Calculated properties

- NiAuIn4 (space group P4/mmm): r2SCAN meta-GGA a-axis lattice constant 4.430 angstrom, c lattice constant 6.568 angstrom, calculated density 9.209 g cm⁻³, avg. NN distance rNN 2.706 angstrom
- Pd3Cu2Ge (space group Cmmm, No. 65): r2SCAN+SOC density of states within about 0.2 eV of the Fermi energy 0.259 states/eV per atom
- CsAgMgTe2 (space group I-4m2): mBEEF ΔEf -0.9 eV per atom
- tetragonal zircon BiVO4: HSE06 hybrid DFT calculated electronic band gap 3.7 eV
- B2NSb (space group R3m, No. 160): rSCAN density of states within about 0.2 eV of the Fermi energy 0.129 states/eV per atom
- KP3 (space group I4/mcm, No. 140): DFT-LDA calculated electronic band gap 0.8 eV
- YSc4GaN6 (space group P-3m1, No. 164): r2SCAN meta-GGA average electron effective mass 0.32 mₑ
- CsK2ScP2O8 (space group P-3m1, No. 164): r2SCAN+rVV10 volume per atom 14 A^3/atom; vs experiment: volume = 14.72 Å³/atom (293 K, diffraction)
- Ce2N2Se (space group P-3m1, No. 164), (0001)-plane biaxial strain: -2%: rev-vdW-DF2 calculated smallest valence-to-conduction band gap at the same k-point 0.834 eV
- CoPS (space group Pmn21, No. 31): HSE12s average electron effective mass 0.70 mₑ
- 3R-NbS2: optB86b-vdW volume per atom 19 A^3/atom
- In3O2 (space group R-3m, No. 166): GGA-PBEsol density of states within about 0.2 eV of the Fermi energy 0.355 states/eV per atom
- RuPt2 (space group I4/mmm, No. 139): GGA-PBEsol volume per atom 14 A^3/atom
- K3HCl2 (space group P-3m1, No. 164): PET-MAD-S 1.6+D3(BJ) (machine-learned potential) ΔEf -1.6 eV per atom
- Sr2AuCu (space group Amm2, No. 38): HSEsol+SOC calculated electronic band gap 0.0 eV
- InGa3Al2P6 (space group Pmm2, No. 25): r2SCAN+D4+SOC (remark: doubtful: it includes the strain energy of another functional's geometry) ΔEf -0.6 eV per atom